Comparing methods with experiment: volume

CsSn2Br5 (I4/mcm). Experiment gives 34.36 Å³/atom (diffraction). Calculations give 32.93 Å³/atom with PET-OMAD-S (machine-learned potential), 37.36 Å³/atom with DFT (PBE), 33.78 Å³/atom with r2SCAN+rVV10, 35.86 Å³/atom with r2SCAN meta-GGA, 38.51 Å³/atom with CHGNet 0.3.0 (machine-learned potential), 33.08 Å³/atom with DFT (PBEsol), 32.67 Å³/atom with HSE06+D3 and 36.91 Å³/atom with HSE06 hybrid DFT.

Na2Mg5(PO4)4 (P-1). In the lab it is 11.21 Å³/atom (297 K, diffraction). Calculations give 11.19 Å³/atom with r2SCAN meta-GGA.

CaPd2Al3 (P6/mmm). Measurements give 17.88 Å³/atom (293 K, diffraction). Calculations give 17.87 Å³/atom with r2SCAN meta-GGA and 18.23 Å³/atom with DFT (PBE).

Na3InS3 (C2/c). Measurements give 25.03 Å³/atom (diffraction). Calculations give 25.07 Å³/atom with r2SCAN meta-GGA and 24.58 Å³/atom with r2SCAN+rVV10.

C4H12Mo5N2O16 (C2/c). Experiment gives 10.93 Å³/atom (293 K, diffraction). Calculations give 10.61 Å³/atom with r2SCAN+U+rVV10.

RbNd2CuS4 (Cmcm). Experiment gives 24.82 Å³/atom (diffraction). Calculations give 24.95 Å³/atom with r2SCAN+rVV10, 25.61 Å³/atom with DFT (PBE) and 25.31 Å³/atom with r2SCAN meta-GGA.

Ce2CoIn8 (P4/mmm). Experiment gives 23.98 Å³/atom (diffraction). Calculations give 24.35 Å³/atom with DFT (PBE) and 24.13 Å³/atom with r2SCAN meta-GGA.

Na6Au7Cd16 (Fm-3m). In the lab it is 21.63 Å³/atom (293 K, diffraction). Calculations give 21.88 Å³/atom with r2SCAN meta-GGA.